Calculated properties

Compound & Symmetry & Method & Rigidity modulus [GPa] & Young's modulus E [GPa] & Poisson's ratio σ & D$_{calc}$ [g/cc] & Bulk modulus under hydrostatic loading [GPa] & Elastic anisotropy index Aᵁ & experiment \\
\hline
ordered LaIn$_{0.2}$Al$_{0.8}$ & No. 123 & r²SCAN & 28.8 & 72.9 & 0.26 & 5.37 & 51.2 & 2.6 & - \\
KYbO2 & P63/mmc & r²SCAN & 54.9 & 137 & 0.25 & 6.60 & 90.6 & 0.85 & KYbO2 (α-NaFeO2 type, R-3m): density 6.54 g/cm³ (powder, directly measured, not X-ray density) \\
Ta2Se8I & I422 & r2SCAN+rVV10 & 11.0 & 29.2 & 0.33 & 6.36 & 26.3 & 12 & - \\
2H-AgGaO$_2$ & No. 194 & r²SCAN & 48.9 & 133 & 0.36 & 7.27 & 157 & 7.3 & AgGaO2 (3-layer polytype, R-3m): bulk modulus 169 GPa (powder, synchrotron XRD to 9.7 GPa) \\
LaAuIn & No. 44 & r²SCAN & 32.2 & 84.1 & 0.31 & 9.62 & 70.5 & 0.22 & - \\
Ba3CuPtO6 & C2/c & r²SCAN & 43.9 & 115 & 0.31 & 7.37 & 98.6 & 0.37 & - \\
Mg$_4$NiCu$_2$ & No. 166 & r²SCAN & 30.6 & 79.5 & 0.30 & 4.05 & 65.6 & 0.13 & - \\
Sr$_2$Pd$_6$Ge & No. 12 & r²SCAN & 34.8 & 93.8 & 0.35 & 8.57 & 101 & 0.25 & - \\